K2Ba10Sb(BO3)6I [I4/mcm] / r²SCAN / rigidity modulus: 22 GPa / Young's modulus (Y): 59 GPa
V3W2O12 [Pbcn] / r²SCAN / rigidity modulus: 36 GPa / Young's modulus (Y): 94 GPa
Hf9Al8B12 [P-3m1] / r²SCAN / rigidity modulus: 114 GPa / Young's modulus (Y): 275 GPa
Pb2Sc14N10S3 [P-6m2] / r²SCAN / rigidity modulus: 96 GPa / Young's modulus (Y): 231 GPa
Cr3PtN [P-1] / r²SCAN / rigidity modulus: 83 GPa / Young's modulus (Y): 213 GPa
plumbojarosite (PbFe6(SO4)4(OH)12) / r²SCAN+U+rVV10 / rigidity modulus: 39 GPa / Young's modulus (Y): 96 GPa
YIn2SbO7 [Cmcm] / r²SCAN / rigidity modulus: 82 GPa / Young's modulus (Y): 214 GPa
Cs2La3Th3Ge5Se7 [P1] / PBEsol / rigidity modulus: 16 GPa / Young's modulus (Y): 42 GPa
Tl2Si4O9 [P6_3/m] / r²SCAN / rigidity modulus: 63 GPa / Young's modulus (Y): 158 GPa
Ru2Al2Si [I4/mmm] / r²SCAN / rigidity modulus: 93 GPa / Young's modulus (Y): 244 GPa
CsGdZnSe3 [Cmcm] / r²SCAN+rVV10 / rigidity modulus: 18 GPa / Young's modulus (Y): 45 GPa
ZnAl2As2Te [Pmn2_1] / r²SCAN / rigidity modulus: 37 GPa / Young's modulus (Y): 94 GPa
MnGaO3 [C2/m] / r²SCAN / rigidity modulus: 62 GPa / Young's modulus (Y): 160 GPa
CsBa6Zr7O21 [R-3] / PBEsol / rigidity modulus: 91 GPa / Young's modulus (Y): 230 GPa
Ca4IrIn [F-43m] / PBEsol / rigidity modulus: 16 GPa / Young's modulus (Y): 41 GPa
LiAuIn3Pb [Cmcm] / r²SCAN / rigidity modulus: 10 GPa / Young's modulus (Y): 28 GPa
rock-salt gallium mononitride / r²SCAN / rigidity modulus: 163 GPa / Young's modulus (Y): 400 GPa; vs measured: GaN (P63mc): shear modulus 123 GPa (isotropic average of measured elastic constants), Young's modulus 294 GPa
Ir2Be2Zn [I4/mmm] / r²SCAN / rigidity modulus: 113 GPa / Young's modulus (Y): 289 GPa
TeSO5 [P2_12_12_1] / r²SCAN+rVV10 / rigidity modulus: 25 GPa / Young's modulus (Y): 54 GPa
Hf9Pd4Au [P4/mmm] / r²SCAN / rigidity modulus: 53 GPa / Young's modulus (Y): 141 GPa
Ir3PtZnGa3 [P4mm] / r²SCAN / rigidity modulus: 62 GPa / Young's modulus (Y): 172 GPa
NaTaN2 [Pna2_1] / r²SCAN+rVV10 / rigidity modulus: 38 GPa / Young's modulus (Y): 97 GPa
LaRhPdP [Cmcm] / r²SCAN / rigidity modulus: 50 GPa / Young's modulus (Y): 132 GPa
Cu4Pd12Se3S4 [I-43m] / r²SCAN / rigidity modulus: 39 GPa / Young's modulus (Y): 107 GPa